Relaxed structures from a DFT study of interstitial Ti in Sb2Se3 (Pnma)

They can include metastable forms and reference structures, such as a clean host or a free molecule. Learned potentials proposed many of the starting structures, and made any amorphous part.

A periodic cell (Sb24Se36Ti, atomic moments summing to 1.3 μB), relaxed in r2SCAN+rVV10 with forces of up to 0.14 eV/Å left:
61
Lattice="0 0 -11.609 0 -11.9659 0 -12.0115 0 0" pbc="T T T"
Sb -4.259 -8.955 -11.257
Sb -4.308 -4.974 -11.255
Sb -4.311 -1.019 -11.212
Se -10.467 -9.018 -10.911
Se -10.545 -5.065 -10.931
Se -10.549 -1.051 -10.935
Se -6.673 -9.037 -10.199
Se -6.681 -5.014 -10.196
Se -6.681 -1.033 -10.165
Sb -11.763 -3.022 -9.583
Sb -11.75 -11.1 -9.509
Sb -11.767 -7.042 -9.52
Se -3.502 -11.005 -9.414
Se -3.53 -7.005 -9.433
Se -3.509 -3.026 -9.426
Se -9.551 -7.024 -8.057
Se -9.551 -3.03 -8.113
Se -9.565 -10.92 -8.042
Sb -5.678 -10.98 -7.889
Sb -5.729 -7.018 -7.875
Sb -5.716 -2.964 -7.874
Se -0.683 -0.952 -7.393
Se -0.704 -5.036 -7.308
Se -0.686 -8.915 -7.157
Se -4.544 -4.997 -6.553
Se -4.49 -8.983 -6.513
Se -4.506 -1.003 -6.51
Sb -10.306 -0.997 -6.303
Sb -10.308 -5.009 -6.224
Sb -10.286 -8.963 -6.095
Sb -2.027 -6.958 -5.731
Se -7.555 -11.027 -5.253
Se -7.498 -7.064 -5.273
Se -7.57 -3.073 -5.267
Sb -1.889 -2.894 -5.321
Sb -1.778 -10.872 -5.242
Se -11.457 -2.977 -4.453
Se -11.351 -11.027 -4.368
Se -11.076 -6.949 -4.218
Sb -6.295 -5.045 -3.974
Sb -6.329 -9.06 -3.908
Sb -6.392 -1.066 -3.907
Se -2.764 -4.835 -3.562
Se -2.443 -8.863 -3.493
Se -2.508 -0.97 -3.518
Ti -1.175 -6.566 -2.996
Se -8.582 -1.056 -2.352
Se -8.528 -9.025 -2.328
Se -8.494 -5.059 -2.346
Sb -11.563 -4.39 -1.781
Sb -0.308 -1.063 -1.832
Se -5.373 -11.019 -1.599
Se -5.366 -7.03 -1.573
Se -5.422 -3.032 -1.57
Sb -0.063 -9.168 -1.526
Se -1.568 -11.062 -0.566
Sb -7.827 -3.067 -0.571
Se -1.544 -3.011 -0.615
Sb -7.737 -11.016 -0.538
Se -1.51 -7.244 -0.54
Sb -7.743 -7.059 -0.502

A periodic cell (Sb24Se36Ti, charge -1, atomic moments summing to 0.8 μB), relaxed in r2SCAN+rVV10:
61
Lattice="0 0 -11.609 0 -11.9659 0 -12.0115 0 0" pbc="T T T"
Sb -4.288 -4.832 -11.218
Se -10.584 -9.097 -11.016
Se -10.499 -5.128 -11.021
Se -10.562 -1.14 -11.016
Sb -4.21 -8.71 -10.89
Sb -4.305 -0.93 -10.907
Se -6.707 -4.915 -10.212
Se -6.617 -8.815 -9.85
Se -6.667 -0.998 -9.808
Sb -11.805 -11.107 -9.728
Sb -11.759 -7.066 -9.662
Sb -11.726 -3.173 -9.639
Se -3.427 -10.926 -9.164
Se -3.449 -6.793 -9.198
Se -3.514 -2.972 -9.194
Se -9.626 -11.077 -8.178
Se -9.515 -7.139 -8.177
Se -9.5 -3.061 -8.162
Sb -5.754 -10.863 -7.904
Sb -5.787 -2.986 -7.771
Sb -5.717 -6.891 -7.617
Se -0.787 -9.063 -7.392
Se -0.603 -5.094 -7.428
Se -0.69 -1.113 -7.365
Sb -10.388 -9.106 -6.387
Se -4.519 -8.903 -6.352
Sb -10.301 -1.151 -6.351
Sb -10.184 -5.166 -6.344
Se -4.44 -4.903 -6.291
Se -4.886 -0.939 -6.219
Se -7.802 -10.626 -5.544
Sb -1.742 -11.063 -5.426
Sb -1.712 -7.035 -5.385
Sb -1.65 -3.188 -5.449
Se -7.656 -6.734 -5.3
Se -7.611 -2.998 -5.202
Ti -6.844 -0.661 -4.506
Se -11.381 -11.061 -4.387
Se -11.309 -7.038 -4.387
Se -11.26 -3.146 -4.403
Sb -6.31 -4.931 -4.05
Sb -6.253 -9.177 -4.014
Se -2.329 -1.244 -3.693
Se -2.418 -8.988 -3.623
Se -2.462 -5.067 -3.568
Sb -4.831 -11.546 -3.137
Se -8.467 -0.918 -2.476
Se -8.553 -9.005 -2.312
Se -8.495 -4.986 -2.236
Sb -0.267 -9.009 -2.016
Sb -0.302 -5.032 -2.006
Sb -0.239 -1.077 -2.002
Se -5.266 -6.988 -1.401
Se -5.292 -2.885 -1.41
Se -1.557 -11.029 -0.775
Se -5.65 -10.821 -0.812
Se -1.522 -7.031 -0.675
Se -1.531 -3.039 -0.672
Sb -8.255 -11.015 -0.618
Sb -7.7 -6.963 -0.469
Sb -7.724 -3.02 -0.541

A periodic cell (Sb24Se36Ti, charge -1, atomic moments summing to 0.7 μB), relaxed in r2SCAN+rVV10:
61
Lattice="0 0 -11.609 0 -11.9659 0 -12.0115 0 0" pbc="T T T"
Sb -4.269 -8.996 -11.297
Sb -4.354 -0.994 -11.23
Sb -4.326 -5.038 -11.048
Se -10.508 -8.89 -10.855
Se -10.55 -4.944 -10.919
Se -10.569 -1.03 -10.806
Se -6.692 -9.094 -10.289
Se -6.752 -0.963 -10.152
Se -6.713 -5.013 -9.987
Sb -11.741 -10.916 -9.559
Sb -11.797 -6.916 -9.579
Sb -11.866 -3.013 -9.599
Se -3.565 -10.97 -9.374
Se -3.538 -7.02 -9.309
Se -3.565 -2.962 -9.311
Se -9.551 -10.905 -7.985
Se -9.605 -6.898 -8.024
Se -9.622 -2.958 -8.015
Sb -5.718 -10.887 -7.8
Sb -5.751 -6.908 -7.802
Sb -5.764 -3.006 -7.812
Se -0.698 -8.89 -7.197
Se -0.718 -4.912 -7.156
Se -0.699 -0.914 -7.21
Se -4.55 -4.967 -6.453
Se -4.509 -0.917 -6.463
Se -4.484 -8.966 -6.422
Sb -10.289 -8.943 -6.173
Sb -10.292 -4.942 -6.222
Sb -10.315 -0.973 -6.209
Sb -1.756 -10.835 -5.268
Se -7.67 -6.867 -5.342
Sb -1.756 -6.859 -5.289
Se -7.61 -10.853 -5.161
Sb -1.799 -2.881 -5.245
Se -7.529 -2.949 -5.117
Se -11.367 -10.879 -4.234
Se -11.4 -6.894 -4.226
Se -11.413 -2.904 -4.226
Sb -6.296 -8.907 -4.081
Sb -5.447 -1.684 -4.01
Sb -6.478 -5.016 -3.926
Se -2.485 -8.874 -3.465
Se -2.571 -4.881 -3.462
Se -2.417 -0.886 -3.448
Ti -6.931 -11.433 -2.691
Se -8.514 -9.075 -2.346
Se -8.618 -5.043 -2.274
Se -8.81 -1.094 -2.256
Sb -0.286 -8.844 -1.93
Sb -0.37 -4.876 -1.935
Sb -0.206 -0.899 -1.875
Se -4.795 -10.965 -1.67
Se -5.375 -6.962 -1.454
Se -5.49 -3.061 -1.407
Se -1.556 -6.872 -0.583
Se -1.555 -2.869 -0.561
Se -1.408 -10.848 -0.529
Sb -7.785 -7.18 -0.512
Sb -7.937 -3.044 -0.522
Sb -8.063 -11.105 -0.18

A periodic cell (Sb24Se36Ti, charge -2), relaxed in r2SCAN+rVV10 with forces of up to 0.11 eV/Å left:
61
Lattice="0 0 -11.609 0 -11.9659 0 -12.0115 0 0" pbc="T T T"
Sb -3.783 -9.062 -11.286
Sb -4.258 -4.982 -11.2
Sb -3.663 -0.877 -11.153
Ti -5.867 -11.004 -11.089
Se -10.598 -8.938 -10.969
Se -10.473 -4.999 -10.999
Se -10.569 -1.067 -10.939
Se -6.649 -5.005 -10.146
Se -6.933 -9.093 -9.884
Se -6.881 -0.931 -9.782
Sb -11.784 -10.987 -9.587
Sb -11.758 -6.931 -9.618
Sb -11.761 -3.07 -9.627
Se -3.54 -7.065 -9.422
Se -3.518 -2.942 -9.372
Se -3.369 -10.942 -9.274
Se -9.577 -10.962 -8.076
Se -9.555 -6.958 -8.094
Se -9.556 -3.026 -8.087
Sb -5.679 -7.024 -7.765
Sb -5.717 -2.88 -7.806
Sb -5.803 -10.946 -7.738
Se -0.65 -8.959 -7.322
Se -0.641 -0.981 -7.327
Se -0.674 -4.964 -7.244
Se -4.455 -4.996 -6.487
Se -4.468 -8.95 -6.422
Se -4.489 -0.967 -6.439
Sb -10.281 -8.951 -6.274
Sb -10.267 -1.022 -6.288
Sb -10.263 -4.987 -6.24
Sb -1.743 -2.973 -5.358
Sb -1.735 -10.924 -5.307
Sb -1.756 -6.898 -5.339
Se -7.508 -11.022 -5.151
Se -7.566 -6.996 -5.15
Se -7.56 -3.065 -5.157
Se -11.347 -6.987 -4.36
Se -11.338 -2.968 -4.374
Se -11.339 -10.95 -4.335
Sb -6.331 -5.024 -3.898
Sb -6.297 -9.067 -3.73
Sb -6.293 -1 -3.725
Se -2.445 -8.931 -3.531
Se -2.423 -4.935 -3.526
Se -2.426 -0.984 -3.534
Se -8.572 -8.978 -2.295
Se -8.581 -1.062 -2.308
Se -8.439 -5.015 -2.156
Sb -0.24 -8.866 -1.956
Sb -0.179 -4.943 -1.954
Se -5.162 -10.994 -1.881
Sb -0.226 -0.997 -1.942
Se -5.29 -7.091 -1.423
Se -5.282 -2.933 -1.443
Se -1.448 -10.922 -0.656
Se -1.494 -6.863 -0.676
Se -1.492 -2.987 -0.654
Sb -8.506 -11.015 -0.555
Sb -7.661 -7.08 -0.351
Sb -7.659 -3.013 -0.408

A periodic cell (Sb24Se36Ti), relaxed in r2SCAN+rVV10 with forces of up to 0.11 eV/Å left:
61
Lattice="0 0 -11.609 0 -11.9659 0 -12.0115 0 0" pbc="T T T"
Sb -4.283 -4.841 -11.179
Se -10.528 -1.13 -11.052
Se -10.586 -9.119 -11.041
Se -10.488 -5.134 -11.039
Sb -4.263 -0.904 -10.957
Sb -4.179 -8.707 -10.886
Se -6.687 -4.879 -10.134
Se -6.617 -8.84 -9.894
Se -6.641 -0.972 -9.862
Sb -11.8 -11.119 -9.736
Sb -11.741 -7.072 -9.676
Sb -11.688 -3.163 -9.669
Se -3.439 -10.917 -9.151
Se -3.482 -6.799 -9.16
Se -3.503 -2.918 -9.172
Se -9.637 -11.085 -8.175
Se -9.511 -7.146 -8.181
Se -9.496 -3.078 -8.154
Sb -5.777 -10.817 -7.938
Sb -5.781 -2.93 -7.858
Sb -5.763 -6.856 -7.59
Se -0.779 -9.076 -7.407
Se -0.596 -5.109 -7.445
Se -0.692 -1.121 -7.381
Sb -10.395 -9.102 -6.39
Sb -10.315 -1.156 -6.355
Se -4.557 -8.898 -6.349
Sb -10.205 -5.183 -6.346
Se -4.508 -4.883 -6.293
Se -4.93 -0.909 -6.187
Se -7.827 -10.659 -5.516
Sb -1.657 -3.205 -5.476
Sb -1.74 -11.073 -5.448
Sb -1.736 -7.045 -5.386
Se -7.625 -6.763 -5.216
Se -7.69 -3.001 -5.116
Ti -6.95 -0.739 -4.542
Se -11.386 -11.067 -4.401
Se -11.339 -7.051 -4.388
Se -11.277 -3.164 -4.423
Sb -6.229 -9.193 -4.029
Sb -6.286 -4.935 -3.992
Se -2.316 -1.261 -3.709
Se -2.439 -9.011 -3.63
Se -2.475 -5.075 -3.579
Sb -4.847 -11.654 -3.201
Se -8.397 -0.869 -2.413
Se -8.531 -8.962 -2.285
Se -8.48 -4.961 -2.214
Sb -0.298 -9.027 -2.011
Sb -0.321 -5.042 -2.013
Sb -0.251 -1.08 -1.994
Se -5.247 -6.948 -1.364
Se -5.241 -2.891 -1.383
Se -5.554 -10.81 -0.886
Se -1.592 -11.049 -0.779
Se -1.54 -7.038 -0.673
Se -1.537 -3.039 -0.672
Sb -8.157 -10.948 -0.56
Sb -7.712 -6.959 -0.501
Sb -7.667 -3 -0.499

A periodic cell (Sb24Se36Ti, charge -1, atomic moments summing to 0.6 μB), relaxed in r2SCAN+rVV10 with forces of up to 0.15 eV/Å left:
61
Lattice="0 0 -11.609 0 -11.9659 0 -12.0115 0 0" pbc="T T T"
Sb -4.255 -8.934 -11.261
Sb -4.296 -4.96 -11.262
Sb -4.27 -0.98 -11.242
Se -10.467 -8.997 -10.947
Se -10.542 -5.088 -10.911
Se -10.576 -1.043 -10.923
Se -6.701 -1.029 -10.255
Se -6.685 -9.017 -10.211
Se -6.678 -5.023 -10.217
Sb -11.812 -11.078 -9.575
Sb -11.781 -7.08 -9.546
Sb -11.807 -3.022 -9.54
Se -3.563 -11.015 -9.417
Se -3.513 -6.998 -9.443
Se -3.548 -3.001 -9.441
Se -9.597 -10.939 -8.085
Se -9.574 -7.03 -8.055
Se -9.581 -3.034 -8.099
Sb -5.761 -10.994 -7.889
Sb -5.702 -7.007 -7.875
Sb -5.773 -2.947 -7.861
Se -0.724 -0.994 -7.354
Se -0.72 -5.063 -7.286
Se -0.705 -8.889 -7.093
Se -4.501 -9.039 -6.568
Se -4.534 -4.924 -6.593
Se -4.529 -0.994 -6.519
Sb -10.328 -0.975 -6.331
Sb -10.336 -5.029 -6.213
Sb -10.287 -8.974 -6.09
Sb -2.063 -6.931 -5.616
Se -7.434 -7.052 -5.314
Se -7.564 -3.07 -5.268
Se -7.583 -11.035 -5.248
Sb -1.775 -10.844 -5.244
Sb -1.903 -2.978 -5.217
Se -11.356 -11.019 -4.351
Se -11.442 -2.991 -4.422
Se -10.8 -6.979 -4.135
Sb -6.242 -5.036 -3.976
Sb -6.325 -9.061 -3.92
Sb -6.395 -1.061 -3.902
Se -2.451 -8.868 -3.47
Se -2.739 -4.923 -3.462
Se -2.53 -0.986 -3.494
Ti -0.94 -6.634 -3.107
Se -8.456 -5.038 -2.371
Se -8.518 -9.034 -2.345
Se -8.589 -1.056 -2.347
Sb -0.356 -1.034 -1.776
Sb -11.468 -4.383 -1.748
Se -5.381 -11.007 -1.622
Sb -0.087 -9.044 -1.608
Se -5.36 -7.028 -1.599
Se -5.416 -3.038 -1.604
Se -1.582 -7.188 -0.583
Sb -7.755 -7.055 -0.552
Sb -7.808 -3.051 -0.561
Se -1.508 -3.054 -0.596
Se -1.626 -11.103 -0.491
Sb -7.736 -11.029 -0.52

A periodic cell (Sb24Se36Ti, charge +3, atomic moments summing to 0.8 μB), relaxed in r2SCAN+rVV10 with forces of up to 0.16 eV/Å left:
61
Lattice="0 0 -11.609 0 -11.9659 0 -12.0115 0 0" pbc="T T T"
Sb -4.274 -9.11 -11.443
Sb -4.287 -4.857 -11.444
Sb -4.142 -1.007 -11.138
Se -10.428 -9.036 -10.971
Se -10.425 -4.98 -10.977
Se -10.39 -1.025 -10.943
Se -6.595 -9.034 -10.239
Se -6.606 -4.951 -10.248
Se -6.505 -0.996 -9.98
Sb -11.679 -11.025 -9.679
Sb -11.677 -6.997 -9.744
Sb -11.677 -2.981 -9.679
Se -3.574 -6.97 -9.588
Se -3.343 -10.937 -9.469
Se -3.332 -3.041 -9.47
Se -9.521 -6.98 -8.103
Sb -5.518 -10.983 -7.976
Se -9.559 -10.947 -8.015
Se -9.561 -3.003 -8.01
Sb -5.501 -2.969 -7.967
Sb -5.727 -6.968 -7.728
Ti -2.389 -6.981 -7.443
Se -0.742 -8.976 -7.285
Se -0.741 -4.963 -7.28
Se -0.704 -0.978 -7.185
Se -4.267 -8.788 -6.536
Se -4.277 -5.134 -6.524
Se -4.415 -0.988 -6.523
Sb -10.29 -8.948 -6.309
Sb -10.298 -5.027 -6.31
Sb -10.294 -1.004 -6.171
Se -7.458 -10.953 -5.326
Sb -1.754 -10.984 -5.308
Se -7.453 -3.083 -5.32
Sb -1.763 -2.912 -5.309
Se -7.51 -7.014 -5.234
Sb -1.75 -6.944 -4.703
Se -11.375 -10.925 -4.306
Se -11.38 -3.011 -4.305
Se -11.286 -6.969 -4.119
Sb -6.334 -1.032 -4.052
Sb -6.353 -9.018 -3.844
Sb -6.349 -5.013 -3.842
Se -2.475 -0.969 -3.488
Se -2.528 -8.999 -3.308
Se -2.53 -4.899 -3.308
Se -8.49 -1.008 -2.4
Se -8.517 -9.001 -2.302
Se -8.518 -4.983 -2.297
Sb -0.218 -0.961 -2.026
Sb -0.193 -8.96 -1.868
Sb -0.184 -4.919 -1.865
Se -5.329 -11.04 -1.561
Se -5.356 -6.989 -1.573
Se -5.344 -2.934 -1.573
Sb -7.753 -10.991 -0.581
Se -1.446 -10.975 -0.619
Se -1.419 -6.929 -0.571
Sb -7.764 -3.005 -0.584
Se -1.441 -2.898 -0.617
Sb -7.682 -7.005 -0.397

A periodic cell (Sb24Se36Ti, charge +1, atomic moments summing to 1.9 μB), relaxed in r2SCAN+rVV10 with forces of up to 0.17 eV/Å left:
61
Lattice="0 0 -11.609 0 -11.9659 0 -12.0115 0 0" pbc="T T T"
Sb -4.309 -8.861 -11.396
Sb -4.303 -1.11 -11.403
Sb -4.259 -4.997 -11.238
Se -10.471 -8.949 -10.994
Se -10.454 -5.022 -11.004
Se -10.484 -1.091 -10.989
Se -6.664 -8.962 -10.232
Se -6.656 -1.05 -10.243
Se -6.635 -5.001 -10.118
Sb -11.724 -10.992 -9.682
Sb -11.773 -6.97 -9.716
Sb -11.757 -3.041 -9.685
Se -3.557 -10.973 -9.61
Se -3.428 -6.996 -9.495
Se -3.439 -2.99 -9.492
Se -9.539 -10.989 -8.099
Se -9.636 -7.005 -8.051
Se -9.614 -2.993 -8.049
Sb -5.576 -6.951 -7.906
Sb -5.577 -2.966 -7.922
Sb -5.717 -10.951 -7.849
Se -0.773 -8.996 -7.443
Se -0.771 -0.99 -7.412
Ti -2.568 -10.959 -7.275
Se -0.758 -4.973 -7.205
Se -4.338 -9.102 -6.509
Se -4.45 -4.964 -6.531
Se -4.338 -0.84 -6.505
Sb -10.387 -9.033 -6.319
Sb -10.372 -0.986 -6.307
Sb -10.329 -5.011 -6.235
Sb -1.782 -3.004 -5.355
Se -7.537 -11.016 -5.255
Se -7.513 -7.07 -5.341
Sb -1.815 -6.921 -5.307
Se -7.531 -2.991 -5.325
Sb -1.844 -10.947 -4.696
Se -11.421 -7.015 -4.342
Se -11.417 -2.959 -4.329
Se -11.355 -10.969 -4.161
Sb -6.434 -5.036 -3.998
Sb -6.414 -9.024 -3.838
Sb -6.432 -1.046 -3.821
Se -2.508 -4.971 -3.522
Se -2.545 -8.879 -3.288
Se -2.548 -1.048 -3.291
Se -8.586 -5.013 -2.376
Se -8.575 -8.979 -2.306
Se -8.584 -1.037 -2.29
Sb -0.238 -4.96 -2.007
Sb -0.181 -8.915 -1.848
Sb -0.214 -1.003 -1.845
Se -5.414 -10.984 -1.605
Se -5.393 -6.95 -1.595
Se -5.408 -3.046 -1.589
Se -1.452 -10.916 -0.568
Se -1.498 -6.906 -0.636
Se -1.503 -3.016 -0.636
Sb -7.8 -6.979 -0.522
Sb -7.803 -3.046 -0.5
Sb -7.756 -10.988 -0.445

A periodic cell (Sb24Se36Ti, charge +1, atomic moments summing to 2 μB), relaxed in r2SCAN+rVV10 with forces of up to 0.14 eV/Å left:
61
Lattice="0 0 -11.609 0 -11.9659 0 -12.0115 0 0" pbc="T T T"
Sb -4.306 -5.013 -11.175
Sb -4.237 -9.015 -11.106
Se -10.558 -5.021 -11.063
Sb -4.25 -1.004 -11.089
Se -10.539 -9.037 -10.983
Se -10.539 -0.966 -11
Se -6.645 -9.051 -10.04
Se -6.643 -5.006 -10.028
Se -6.639 -0.973 -10.047
Sb -11.832 -7.023 -9.796
Sb -11.803 -2.996 -9.803
Sb -11.768 -10.988 -9.596
Se -3.492 -7.024 -9.316
Se -3.476 -2.991 -9.323
Se -3.48 -10.982 -9.241
Se -9.504 -7.03 -8.297
Se -9.497 -2.94 -8.307
Se -9.532 -10.98 -8.095
Sb -5.658 -6.977 -7.779
Sb -5.635 -2.991 -7.768
Sb -5.631 -10.959 -7.63
Se -0.751 -4.963 -7.476
Se -0.636 -8.926 -7.316
Se -0.644 -1.014 -7.311
Sb -10.266 -4.979 -6.887
Se -4.484 -4.984 -6.399
Sb -10.26 -8.997 -6.3
Se -4.54 -8.92 -6.305
Sb -10.281 -0.971 -6.267
Se -4.517 -1.033 -6.316
Sb -1.732 -10.918 -5.432
Sb -1.724 -6.912 -5.358
Sb -1.752 -2.955 -5.34
Se -7.593 -11.026 -5.1
Se -7.727 -6.883 -5.091
Se -7.707 -3.209 -5.091
Se -11.311 -10.961 -4.439
Ti -9.678 -4.968 -4.253
Se -11.314 -7.018 -4.238
Se -11.334 -2.926 -4.222
Sb -6.296 -5.044 -3.82
Sb -6.493 -9.011 -3.739
Sb -6.438 -1.041 -3.697
Se -2.46 -8.946 -3.602
Se -2.463 -0.963 -3.594
Se -2.494 -4.969 -3.547
Se -8.597 -1.05 -2.159
Se -8.618 -8.982 -2.143
Se -8.381 -5.017 -2.042
Sb -0.298 -4.971 -2.012
Sb -0.313 -0.93 -1.968
Sb -0.349 -8.976 -1.936
Se -5.422 -10.986 -1.527
Se -5.381 -7.04 -1.373
Se -5.382 -2.977 -1.377
Se -1.531 -2.922 -0.692
Se -1.622 -10.937 -0.649
Se -1.583 -7.009 -0.644
Sb -7.781 -11.007 -0.42
Sb -7.73 -7.131 -0.224
Sb -7.735 -2.93 -0.237

A periodic cell (Sb24Se36Ti), relaxed in r2SCAN+rVV10 with forces of up to 0.13 eV/Å left:
61
Lattice="0 0 -11.609 0 -11.9659 0 -12.0115 0 0" pbc="T T T"
Se -10.436 -8.94 -11.15
Se -10.326 -5.009 -11.201
Sb -4.242 -9.01 -11.135
Sb -4.277 -1.006 -11.065
Se -10.357 -0.832 -11.118
Sb -4.248 -4.996 -10.999
Ti -9.642 -2.863 -10.232
Se -6.655 -9.025 -10.083
Se -6.713 -1.062 -10.064
Sb -0.197 -10.51 -10.031
Sb -0.393 -7.556 -9.974
Se -6.66 -5.006 -10.018
Sb -0.297 -3.801 -10.038
Se -3.493 -11.005 -9.302
Se -3.504 -7.014 -9.279
Se -3.49 -2.986 -9.255
Se -9.602 -10.877 -8.089
Se -9.547 -6.95 -8.097
Se -9.282 -2.9 -7.85
Sb -5.698 -10.953 -7.676
Sb -5.742 -6.985 -7.653
Sb -5.713 -2.991 -7.689
Se -0.583 -4.934 -7.164
Se -0.65 -0.983 -7.235
Se -0.628 -8.927 -7.093
Se -4.451 -8.97 -6.388
Sb -10.11 -8.901 -6.391
Se -4.438 -4.992 -6.414
Se -4.437 -0.971 -6.4
Sb -10.167 -5.111 -6.284
Sb -10.263 -0.734 -6.264
Sb -1.727 -10.957 -5.407
Sb -1.732 -6.947 -5.375
Sb -1.675 -2.905 -5.42
Se -7.453 -11.054 -5.133
Se -7.437 -7.061 -5.118
Se -7.372 -3.077 -5.1
Se -11.368 -10.917 -4.27
Se -11.379 -6.904 -4.218
Se -11.384 -2.939 -4.17
Sb -6.158 -5.072 -3.809
Sb -6.161 -1.049 -3.817
Sb -6.291 -9.059 -3.708
Se -2.519 -8.929 -3.571
Se -2.529 -4.947 -3.521
Se -2.468 -0.945 -3.508
Se -8.434 -1.012 -2.354
Se -8.445 -5.076 -2.349
Se -8.505 -9.018 -2.219
Sb -0.287 -4.895 -2.222
Sb -0.321 -8.914 -2.116
Sb -0.222 -0.953 -2.125
Se -5.291 -3.038 -1.518
Se -5.327 -11.006 -1.415
Se -5.298 -7.03 -1.441
Sb -7.745 -3.051 -0.78
Se -1.581 -10.88 -0.726
Se -1.584 -6.985 -0.711
Se -1.49 -2.895 -0.689
Sb -7.674 -7.086 -0.392
Sb -7.747 -11.085 -0.349

A periodic cell (Sb24Se36Ti, charge -1, atomic moments summing to 0.8 μB), relaxed in r2SCAN+rVV10 with forces of up to 0.12 eV/Å left:
61
Lattice="0 0 -11.609 0 -11.9659 0 -12.0115 0 0" pbc="T T T"
Sb -4.264 -4.948 -11.258
Sb -4.236 -8.954 -11.196
Sb -4.229 -0.907 -11.192
Se -10.502 -5.003 -10.969
Se -10.438 -9.002 -10.883
Se -10.442 -0.996 -10.812
Se -6.671 -8.914 -10.151
Se -6.643 -4.951 -10.187
Se -6.659 -0.974 -10.154
Sb -11.763 -6.969 -9.583
Sb -11.828 -10.968 -9.528
Sb -11.774 -3.047 -9.5
Se -3.455 -6.924 -9.41
Se -3.47 -2.958 -9.404
Se -3.613 -10.918 -9.321
Se -9.515 -10.966 -8.108
Se -9.5 -6.953 -8.135
Se -9.493 -3.043 -8.112
Sb -5.841 -10.901 -7.89
Sb -5.657 -6.885 -7.878
Sb -5.658 -2.94 -7.873
Se -0.662 -8.902 -7.371
Se -0.634 -1.064 -7.392
Se -0.682 -4.988 -7.334
Se -4.552 -8.913 -6.523
Se -4.474 -4.91 -6.48
Se -4.556 -0.909 -6.516
Sb -10.272 -8.927 -6.357
Sb -10.304 -5.001 -6.26
Sb -10.266 -1.082 -6.312
Sb -1.879 -10.969 -5.511
Sb -1.768 -2.987 -5.268
Se -7.563 -10.978 -5.204
Se -7.531 -6.993 -5.23
Sb -1.788 -7.025 -5.17
Se -7.533 -2.985 -5.221
Se -11.402 -10.975 -4.53
Se -11.321 -2.995 -4.453
Se -11.348 -6.974 -4.375
Sb -6.247 -8.991 -3.995
Sb -6.261 -0.997 -3.961
Sb -6.328 -4.996 -3.88
Se -2.507 -9.195 -3.558
Se -2.452 -0.8 -3.568
Se -2.453 -4.953 -3.488
Ti -0.853 -11 -2.401
Se -8.456 -8.97 -2.343
Se -8.543 -4.952 -2.342
Se -8.472 -0.945 -2.32
Sb -11.467 -8.494 -1.664
Sb -0.21 -4.906 -1.664
Se -5.357 -6.943 -1.57
Se -5.353 -2.939 -1.575
Sb -11.505 -1.503 -1.58
Se -5.32 -10.924 -1.524
Sb -7.773 -6.963 -0.558
Se -1.474 -6.998 -0.631
Sb -7.752 -2.963 -0.551
Se -1.545 -2.91 -0.568
Sb -7.709 -10.937 -0.488
Se -1.655 -10.823 -0.168

A periodic cell (Sb24Se36Ti, charge -1, atomic moments summing to 1.8 μB), relaxed in r2SCAN+rVV10 with forces of up to 0.17 eV/Å left:
61
Lattice="0 0 -11.609 0 -11.9659 0 -12.0115 0 0" pbc="T T T"
Sb -4.251 -4.93 -11.258
Sb -4.217 -8.956 -11.206
Sb -4.252 -0.914 -11.198
Se -10.442 -4.986 -11.041
Se -10.422 -8.952 -10.911
Se -10.445 -1.004 -10.805
Se -6.655 -8.92 -10.161
Se -6.63 -4.953 -10.188
Se -6.66 -0.97 -10.144
Sb -11.763 -6.897 -9.598
Sb -11.795 -10.943 -9.503
Sb -11.775 -3.126 -9.518
Se -3.447 -6.931 -9.413
Se -3.479 -2.947 -9.403
Se -3.589 -10.917 -9.338
Se -9.497 -10.925 -8.097
Se -9.501 -6.944 -8.127
Se -9.506 -3.097 -8.094
Sb -5.81 -10.879 -7.875
Sb -5.639 -6.906 -7.861
Sb -5.675 -2.939 -7.871
Se -0.625 -1.045 -7.467
Se -0.659 -8.862 -7.354
Se -0.718 -5.03 -7.228
Se -4.516 -8.916 -6.504
Se -4.461 -4.909 -6.486
Se -4.563 -0.917 -6.524
Sb -10.264 -8.906 -6.345
Sb -10.277 -1.072 -6.332
Sb -10.295 -5 -6.224
Sb -1.92 -10.947 -5.52
Sb -1.798 -3.049 -5.297
Se -7.56 -10.969 -5.209
Se -7.511 -6.995 -5.23
Sb -1.729 -6.966 -5.176
Se -7.538 -2.981 -5.232
Se -11.431 -11.008 -4.533
Se -11.338 -2.953 -4.479
Se -11.324 -6.996 -4.261
Sb -6.27 -0.993 -3.97
Sb -6.266 -8.999 -3.941
Sb -6.317 -4.985 -3.899
Se -2.523 -0.847 -3.608
Se -2.505 -9.237 -3.526
Se -2.466 -4.907 -3.473
Ti -0.946 -11.135 -2.48
Se -8.483 -8.947 -2.328
Se -8.518 -4.949 -2.34
Se -8.478 -0.948 -2.318
Sb -0.154 -4.8 -1.733
Se -5.342 -10.924 -1.552
Sb -11.674 -8.672 -1.631
Se -5.332 -6.936 -1.588
Se -5.349 -2.943 -1.556
Sb -11.476 -1.529 -1.565
Se -1.434 -6.942 -0.657
Sb -7.743 -10.927 -0.486
Sb -7.719 -6.952 -0.531
Sb -7.759 -2.97 -0.544
Se -1.545 -2.925 -0.531
Se -1.601 -10.779 -0.186
